Task: estimate the r2SCAN result for L12 CrPt3 in Pm-3m.
Answer: D(E) averaged from about 0.4 eV below to about 0.4 eV above E_F 1.127 states/eV per atom, degree of spin polarisation around E_F 48.92 % and maximum spin magnetic moment on a single atom 3.184 μB
Experiment gives it an ordered moment of 2.88 μB (for Cr, polarized neutron diffraction).

Q: What does r²SCAN+rVV10 give for CrPS3Te in C2/m?
A: The mean interlayer spacing ⟨d⟩ is 6.240 angstrom.

Q: What does HSE06+D3(BJ) give for the point defect Sn_i^0 in Sn2NbS6 in R-3 (supercell size: 36 atoms)?
A: The D(E) averaged from about 0.4 eV below to about 0.4 eV above E_F is 0.222 states/eV per atom.

Task: estimate the HSE06 result for the point defect As_Sb^0 (next to 4 In) in Al2In2AsSb3 in P-4m2 (pure-element reservoirs, 32-atom supercell) (remark: doubtful: it includes the strain energy of another functional's geometry).
Answer: formation enthalpy -0.3 eV